La2GeI2 (No. 166) by r2SCAN + SOC → spin-splitting energy ΔE (VB) 0.00 meV, coefficient α of the SOC-induced valence-band spin splitting 0.00 eV Å, spin splitting of the conduction band 0.00 meV, linear spin-splitting coefficient of the conduction band 0.00 eV Å
Mg3Pd3Sn (Cmmm) by r2SCAN → 4d-projected local density of states at the Fermi level per eV per palladium atom 0.19, 5s-projected local density of states at the Fermi level per eV per tin atom 0.060, 5p-projected local density of states at the Fermi level per eV per tin atom 0.61
Fe2Co (P21/m) by r2SCAN → mean atomic volume 11 A^3/atom
Gd6TeO12 (No. 148) by r2SCAN → formation energy -3.3 eV/atom
Fr4Pa3Si4O17 (No. 12) by r2SCAN → 2p-projected electron count per O site in the occupied bands 4.9, O 2p-band center vs. E_F (occupied states) -5.64 eV
Cs3Na3PbBr8 (No. 166) by r2SCAN+rVV10 → valence-band hole effective mass within the ab plane 2.1 mₑ, m_h* (∥ c) 15 mₑ
gersdorffite (nickel arsenide sulfide) (No. 198) by HSE06 → calculated VBM–CBM gap 0.0 eV
K4Nd3TbSe8 (No. 166) by HSE06 (remark: 4f levels left out) → calculated VBM–CBM gap 2.6 eV
TiPt12Zn3 (P4/mmm) by r2SCAN → real part of the dielectric constant at a wavelength of 633 nm -6.3, absorptive part ε_2 of the complex permittivity for 633 nm light 39
CaAu3Ga2 (No. 194) by r2SCAN → spectral width of the hyperbolic regime 0.00 eV, mean imaginary dielectric constant ε₂ due to interband transitions at wavelengths of 800 to 2500 nm 35
Ti6FeCo5 (No. 65) by r2SCAN + SOC → magnetocrystalline anisotropy constant 0.0037 MJ/m³, MCA energy 0.0006 meV per magnetic atom, magnetization due to electron spin 0.33 T
CaPt2Zn3 (No. 63) by r2SCAN → reflectivity (450 nm) 46 %, reflectivity (550 nm) 55 %, reflectivity (633 nm) 58 %, reflectivity (650 nm) 59 %
La2Pt3AlGe4 (No. 115) by r2SCAN → 3p-projected electron count per Al site in the occupied bands 2.0, Al 3p-band center vs. E_F (occupied states) -4.46 eV, 4s-projected electron count per Ge site in the occupied bands 1.4, Ge 4s-band center vs. E_F (occupied states) -9.16 eV, 4p-projected electron count per Ge site in the occupied bands 2.8, Ge 4p-band center vs. E_F (occupied states) -3.74 eV
CaIn2SnBi2 (Pmc21) by r2SCAN+rVV10 → DOS at E_F 0.41 per eV per atom
Ti6Ga2N (No. 123) by r2SCAN → bulk resistivity times mean free path along the axis where the product is largest 25.1 ×10⁻¹⁶ Ω m²
RbPbIBr2 (No. 127) by r2SCAN+rVV10 shifted to the HSE06 gap → ordinary index n_o at 589 nm (E ⊥ c) 2.17, refractive index at 589 nm for light polarized along c 2.76
6H-BaFeO3 by r2SCAN+U → logarithmic volume derivative of the magnetic moment 0.26, bulk modulus (K) 133 GPa [experiment: BaFeO3 (Pm-3m): bulk modulus = 120 GPa (powder X-ray diffraction in a diamond-anvil cell to 50 GPa)]
Zr4InC3 (No. 194) by r2SCAN → nearest-neighbour Zr–C distance 2.25 Å, nearest-neighbour Zr–In distance 3.18 Å
YScPd2 (No. 123) by r2SCAN → wavelength at the reflectance minimum 400 nm, dip reflectivity R_dip 21 %
CaPaF6 (No. 225) by HSE06 → calculated minimum vertical gap between the valence and conduction bands 3.56 eV
K2CuP4O12 (Cc) by r2SCAN+U → convex hull distance ΔE_hull 0.0 meV atom⁻¹, density 2.93 g cm⁻³ [experiment: density = 2.91 g/cm³ (single crystal, X-ray diffraction)]
EuPtIn (No. 62) by r2SCAN (remark: metallic, and in good metals electrons carry most of the heat) → K/G 2.92, longitudinal sound velocity 3.27 km/s, transverse sound velocity 1.59 km/s, mean acoustic wave velocity 1.78 km/s, Θ_D 186 K, κ_L,min 0.44 W/m·K
neodymium disulfide (NdS2) (No. 129) by r2SCAN → 5d-projected local density of states at the Fermi level per eV per neodymium atom 0.026, 3p-projected local density of states at the Fermi level per eV per sulfur atom 0.20
Cs5NbS4F2 (Amm2) by r2SCAN+rVV10 → formation energy -1.9 eV/atom